DFT results

PET-OMAD-S (machine-learned potential) gives monoclinic SnGe<sub>4</sub>SiN<sub>8</sub> (C2/m) ((010) in-plane biaxial strain of +1.2%) a strain energy of 4.959 meV per atom and a mean in-plane stress σ<sub>∥</sub> (positive = tensile) of 6.244 GPa.
DFT (PBE) predicts that a 2D sheet of NbWS<sub>4</sub> (+4% equibiaxial in-plane strain) has an avg. NN distance r<sub>NN</sub> of 2.458 Å, a separation of the outermost nuclei along the surface normal of 3.050 Å, a minimum first-shell coordination distance d<sub>min</sub> of Nb of 2.492 Å and a longest center-to-vertex distance in the Nb coordination polyhedron of 2.532 Å.
LAK gives tetragonal Hf<sub>4</sub>ZrN<sub>5</sub> (I4/mmm) (under biaxial strain of +2% in the (001) plane, other dimensions fixed) a density of states within about 0.2 eV of the Fermi energy of 0.314 states/eV per atom.
When Y2O3 (Ia-3) is measured, the band gap is 5.6 eV (approximate value). hybrid DFT (HSE06) gives A-type Y<sub>2</sub>O<sub>3</sub> a calculated smallest valence-to-conduction band gap at the same k-point of 5.836 eV.
DFT (PBEsol) predicts that TaNbO5 (I4mm) has an E<sub>f</sub> of -2.69 eV atom⁻¹.
DFT (PBEsol) gives InYO3 (P3m1) an average electron effective mass of 0.30 mₑ.
DFT (PBE) predicts that rhombohedral LuYAl2O6 (R32, No. 155) has a unit-cell parameter a of 5.279 Å, a unit-cell edge length c of 12.68 Å, a mass per unit volume of 6.734 g cm⁻³, an avg. NN distance r<sub>NN</sub> of 1.964 Å, a minimum first-shell coordination distance d<sub>min</sub> of Lu of 2.183 Å and a longest center-to-vertex distance in the Lu coordination polyhedron of 2.183 Å.
Experiment gives ZrN (Fm-3m) a bulk modulus of 248 GPa. DFT (r2SCAN) gives hexagonal ZrN (P6<sub>3</sub>/mmc) an incompressibility of 239 GPa.
DFT (PBEsol) gives Sc2PbHfO6 (R-3) (at 3 GPa) a unit-cell parameter a of 5.634 Å, a unit-cell edge length c of 15.05 Å, a mass per unit volume of 6.883 g cm⁻³, an avg. NN distance r<sub>NN</sub> of 2.074 Å and a mean distance d<sub>avg</sub> of the 6 nearest atoms from the Sc site of 2.145 Å.
rVV10 gives trigonal PbGeSe<sub>3</sub> (P3m1) an incompressibility of 45 GPa.
rev-vdW-DF2 predicts that Ge2Ti2Te5 (P-3m1) (+1% uniaxial strain along [11-20]) has a density of states within about 0.2 eV of the Fermi energy of 0.745 states/eV per atom, a strain energy of 0.536 meV per atom and a uniaxial stress (tension positive) of 0.580 GPa.
DFT (PBEsol) gives a 2D sheet of TaSnS<sub>4</sub> (uniaxial strain ε<sub>yy</sub> = +1.5%, y in-plane and ⊥ shortest lattice vector) a WF of 5.57 eV.
DFT-LDA predicts that a 2D sheet of CuI has a calculated smallest valence-to-conduction band gap at the same k-point of 2.515 eV.
MACE-MPA-0 (machine-learned potential) predicts that Rb8SnGeS8 (F-43m) (+1.5% uniaxial strain along [001]) has a cell volume per atom of 34.2 A^3/atom.
PET-OMat-S (machine-learned potential) gives monoclinic Ta<sub>3</sub>Ge<sub>2</sub>Si<sub>4</sub> (C2) (uniaxial strain ε = +2% along [100]) a strain energy of 5.251 meV per atom and a uniaxial stress (tension positive) of 5.285 GPa.
DFT-LDA gives tetragonal Hf<sub>2</sub>ZrTiO<sub>8</sub> (P-42m) a unit-cell parameter a of 4.986 Å, a unit-cell edge length c of 5.000 Å, a mass per unit volume of 8.337 g cm⁻³, an avg. NN distance r<sub>NN</sub> of 1.977 Å, a minimum first-shell coordination distance d<sub>min</sub> of Ti of 1.852 Å and a longest center-to-vertex distance in the Ti coordination polyhedron of 1.852 Å.